Simulation summary

Compound; Symmetry; Case; Functional; Remark; Calculated band gap [eV]; experimental value
LaYbH2O4; Pm; -0.8% biaxial strain in the (100) plane; RS-DDH; 4f levels left out; 6.23; -
HfTiNi2Si2; R3m; -1.5% (0001) biaxial strain, out-of-plane dimension fixed; r2SCAN; -; 0.82; -
Ta6VFe; Fmmm; -; PBEsol; -; 0.00; -
Sc6ZrTa; Pmm2; -; HSE06; -; 0.00; -
GeGa4STe6; P-3m1; on the lattice of GeIn4STe6; HSE06; -; 0.00; -
Sn6SiGe3; Imm2; at 0.5 GPa; HSE06; -; 0.00; -
BaBF5; Pmn2_1; +1% (001) biaxial strain; r2SCAN; -; 8.64; -
Pb2HfTiO6; Fm-3m; -; HSE06; -; 3.59; -
Ni2In-type MnFeGe; -; -; r2SCAN; -; 0.00; -
In6AlGaPtO8; F-43m; -; HSE06; -; 1.75; -
Pb3SeO6; R-3; -; r2SCAN; -; 1.80; -
C6H4ClNO2; P1; pressure: 2 GPa; PBE0; -; 4.72; -
CuAgAl2Te4; C2; -; MS2; -; 1.47; -
C3H9ClSi; P2_1/m; -; GAM; -; 5.69; -
MgZn2O3; P3m1; -; GW (G₀W₀@HSE06); -; 3.72; MgZn2O3 (alloy, P63mc): band gap = 3.99 eV (film, optical transmission)
Rb2LiCrI6; P-3m1; -0.75% (0001) biaxial strain; PBEsol+DMFT; -; 1.22; -
YGe3; I4/mmm; -; HISS; -; 0.00; -
Rh2Mg3; P-3m1; at the lattice parameters of Rh2In3; r2SCAN; -; 0.00; -
Hf2Co2Pt; P4/mbm; -; HSE06; -; 0.00; -
TiMo3Se6Te2; Imm2; pressure: 8 GPa; rev-vdW-DF2; -; 0.00; -
Au5BiS4; P-1; -; PBEsol; -; 0.00; -
YBO2Se; Cmc2_1; uniaxial strain ε = +1.2% along [010]; HSE06; -; 3.38; unstrained YBO2Se (Cmc21): band gap = 3.45 eV (optical)
YGaN2; P-3m1; -; HSE06; -; 1.32; -
Ti5Mo3; P4/mmm; -; r2SCAN; -; 0.00; Ti0.625Mo0.375 (alloy, bcc, Im-3m): band gap = 0 eV (a metal, no gap)
Zr2SeS; C2/c; -; GFN1-xTB (tight binding); -; 0.00; -
InAuAs2; C2/m; -0.8% (001) biaxial strain; WC; -; 0.00; -
AuAgNi2In; R3m; -; OFR2; -; 0.00; -
C10H4F3NO2S; P2_1/c; pressure: 4 GPa; HSE06+D3(BJ); -; 3.68; -
PbMoF6; P312; uniaxial strain ε = +1.5% along [0001]; LAK; -; 0.56; -
SnGeSTe; Pm; uniaxial strain ε = -3% along [010]; HSE06; -; 0.60; -
MnFe7; Fm-3m; -; PBEsol+DMFT; -; 0.00; -
Sc4CdCu2Zn; R-3m; +1.5% (0001) biaxial strain; LDA; -; 0.00; -